Computed values

Q: What does r2SCAN meta-GGA give for Pd4Pt4In (I4/mmm)?
A: The reflectivity for light of wavelength 450 nm is 64 %, the reflectivity for light of wavelength 550 nm is 68 %, the reflectivity for light of wavelength 633 nm is 71 % and the reflectivity for light of wavelength 650 nm is 72 %.

Task: estimate the r2SCAN meta-GGA result for PdIrLa$_{2}$C (P4/mmm, tetragonal).
Answer: average Bader volume per La atom 21.7 Å^3, average Bader volume per Ir atom 25.1 Å^3, average Bader volume per Pd atom 29.1 Å^3 and average Bader volume per C atom 11.6 Å^3

Task: estimate the HSE06 hybrid DFT result for ordered SnSb$_{0.5}$As$_{0.5}$ (R3m, rhombohedral).
Answer: calculated band-gap energy 0.00 eV

Q: What does r²SCAN+rVV10 give for GaTlNaI$_{3}$ (P2$_{1}$/m, monoclinic)?
A: The average Bader volume per Na atom is 10.0 Å^3, the average Bader volume per Tl atom is 31.8 Å^3, the average Bader volume per Ga atom is 20.8 Å^3 and the average Bader volume per I atom is 49.6 Å^3.

Task: estimate the r²SCAN+U result for Np$_{3}$AgK$_{4}$O$_{12}$ (Im-3m, cubic).
Answer: main component V$_{zz}$ of the EFG tensor at K 0.18 ×10²¹ V/m², (V$_{xx}$ − V$_{yy}$)/V$_{zz}$ at the K site 0.00, size of the K NMR quadrupolar coupling C$_{Q}$ 0.267 MHz, highest NQR transition frequency for K 0.133 MHz and main component V$_{zz}$ of the EFG tensor at Ag 0.00 ×10²¹ V/m²

Q: What does r²SCAN+rVV10 give for CdK$_{2}$CsI$_{5}$ (I4/mcm, tetragonal)?
A: The nearest-neighbour Cd–I distance is 2.78 Å, the nearest-neighbour K–I distance is 3.48 Å and the nearest-neighbour Cs–I distance is 4.03 Å.

Task: estimate the r2SCAN meta-GGA result for Rh$_{4}$SrSi$_{4}$ (P4$_{2}$/nmc, tetragonal).
Answer: ΔE$_{f}$ -0.83 eV per atom

Task: estimate the r²SCAN+rVV10 result for C$_{14}$H$_{10}$F$_{4}$I$_{2}$N$_{6}$ (P2$_{1}$/c, monoclinic).
Answer: cell volume per atom 11.7 A^3/atom

Task: estimate the r2SCAN meta-GGA result for Pd$_{2}$Ba$_{2}$Si (Fdd2, orthorhombic).
Answer: 5p orbital population per Ba atom (occupied states) 6.0, normalized first moment of the occupied Ba 5p projected density of states about E$_{F}$ -14.31 eV, 4d orbital population per Pd atom (occupied states) 9.5, normalized first moment of the occupied Pd 4d projected density of states about E$_{F}$ -3.30 eV, 3p orbital population per Si atom (occupied states) 3.6 and normalized first moment of the occupied Si 3p projected density of states about E$_{F}$ -2.48 eV

Task: estimate the r2SCAN meta-GGA result for BaEuZn2O2Se2 (P3m1).
Answer: magnetization 0.47 T and spin polarisation at the Fermi level 86 %

Task: estimate the HSE06 hybrid DFT result for Sn$_{2}$CdBeAs$_{4}$ (I-42m, tetragonal).
Answer: calculated minimum direct band gap 0.67 eV, calculated E$_{gap}$ with SO coupling 0.55 eV and calculated SOC-corrected minimum direct gap 0.55 eV

Q: What does r2SCAN meta-GGA give for AuCoZr (Cmcm, orthorhombic)?
A: The density of states at the Fermi energy is 0.43 per eV per atom.

Task: estimate the r2SCAN meta-GGA result for Ir$_{5}$MnTi$_{4}$ (P4/mmm, tetragonal).
Answer: net spin moment 0.50 μ_B/atom

Task: estimate the r2SCAN meta-GGA result for GaPtNb$_{6}$ (I4/mmm, tetragonal).
Answer: ΔE$_{f}$ -0.27 eV per atom

Q: What does HSE06 hybrid DFT give for KCuThSeS2 (Cmcm)?
A: The calculated minimum direct band gap is 2.78 eV, the calculated E$_{gap}$ with SO coupling is 2.74 eV and the calculated SOC-corrected minimum direct gap is 2.77 eV.

Q: What does r²SCAN+U+rVV10 give for TiRb$_{3}$Cl$_{4}$F$_{2}$ (I4/mmm, tetragonal)?
A: The 4p orbital population per Rb atom (occupied states) is 6.0, the Rb 4p-band center vs. VBM (occupied states) is -10.59 eV, the 3d orbital population per Ti atom (occupied states) is 2.1, the Ti 3d-band center vs. VBM (occupied states) is -2.69 eV, the 3p orbital population per Cl atom (occupied states) is 5.7 and the Cl 3p-band center vs. VBM (occupied states) is -2.98 eV.

Q: What does r2SCAN meta-GGA give for TiPdGe (Pnma)?
A: The average Bader volume per Ti atom is 10.8 Å^3, the average Bader volume per Pd atom is 18.0 Å^3 and the average Bader volume per Ge atom is 17.5 Å^3.

Q: What does r²SCAN+rVV10 give for C$_{6}$H$_{16}$GeI$_{2}$P$_{2}$ (P-1, triclinic)?
A: The ΔE$_{f}$ is -0.22 eV per atom.

Q: What does r2SCAN meta-GGA give for Zr$_{5}$Hf$_{2}$Sc$_{5}$ (P-1, triclinic)?
A: The nearest-neighbour Hf–Zr distance is 3.13 Å, the nearest-neighbour Zr–Zr distance is 3.15 Å, the nearest-neighbour Sc–Sc distance is 3.17 Å and the nearest-neighbour Sc–Zr distance is 3.17 Å.

Q: What does r²SCAN+U+rVV10 give for MnMgRb$_{2}$Cl$_{6}$ (R-3m, rhombohedral)?
A: The m$_{e}$* in the ab plane is 7.2 m₀.

Q: What does r2SCAN meta-GGA give for Zn$_{5}$ScLa$_{4}$ (P4/mmm, tetragonal)?
A: The Sc magnetic moment is 0.08 Bohr magnetons.

Task: estimate the r²SCAN+rVV10 result for PdLiCl$_{4}$ (P2$_{1}$/c, monoclinic).
Answer: ΔE$_{f}$ -1.14 eV per atom

Q: What does r2SCAN meta-GGA give for CrV$_{2}$Si (Ama2, orthorhombic)?
A: The modulus of elasticity in shear is 134 GPa, the Young's modulus is 336 GPa, the Poisson's ratio is 0.25, the density ρ is 6.19 g cm⁻³, the bulk modulus (K) is 228 GPa and the universal anisotropy index A^U is 0.06.

Q: What does r2SCAN meta-GGA give for Ta$_{6}$Si$_{5}$ (Ibam, orthorhombic)?
A: The average Bader volume per Ta atom is 14.6 Å^3 and the average Bader volume per Si atom is 16.5 Å^3.

Task: estimate the r2SCAN meta-GGA result for Zn$_{10}$ZrMg (Pmmm, orthorhombic).
Answer: absorptive part ε$_{2}$ of the interband dielectric function averaged from 800 to 2500 nm 39

Task: estimate the r²SCAN+U result for CoGdCsO$_{3}$ (Cmcm, orthorhombic).
Answer: energy above the convex hull 32 meV per atom and density ρ 5.91 g cm⁻³

Q: What does r2SCAN meta-GGA give for Ba5Ag2Ga (I4/mcm)?
A: The 4p orbital population per Ga atom (occupied states) is 3.4 and the normalized first moment of the occupied Ga 4p projected density of states about E$_{F}$ is -0.79 eV.

Task: estimate the r2SCAN meta-GGA result for Ga$_{3}$VZr$_{4}$ (I4/mcm, tetragonal).
Answer: modulus of elasticity in shear 60.3 GPa, Young's modulus 154 GPa, Poisson's ratio 0.27, density ρ 6.85 g cm⁻³, bulk modulus (K) 112 GPa and universal anisotropy index A^U 0.52

Task: estimate the r2SCAN meta-GGA result for Sc3Co2Ge4 (C2/m).
Answer: second-order elastic constant C$_{46}$ 5.1 GPa

Q: What does r²SCAN+rVV10 give for antimony trisulfide (C2/m, monoclinic)?
A: The modulus of elasticity in shear is 7.5 GPa, the Young's modulus is 19.2 GPa, the Poisson's ratio is 0.28, the density ρ is 3.90 g cm⁻³, the bulk modulus (K) is 6.6 GPa and the universal anisotropy index A^U is 17.
In the lab, Sb2S3 (Pnma) shows a bulk modulus of 27.2 GPa (300 K, synchrotron powder XRD). In the lab, Sb2S3 (orthorhombic, Pnma) shows a density of 4.61 g/cm³ (single crystal, 293 K).

Q: What does r2SCAN meta-GGA give for Pt$_{9}$Fe$_{2}$Ti (P4/mmm, tetragonal)?
A: The ΔE$_{f}$ is -0.52 eV per atom.

Task: estimate the r2SCAN meta-GGA result for Ru$_{2}$TaSc (P4/mmm, tetragonal).
Answer: small-sphere absorption in water over the 400–700 nm range 8.3 μm²/μm³ and small-sphere absorption in water over the 700–1350 nm range 3.9 μm²/μm³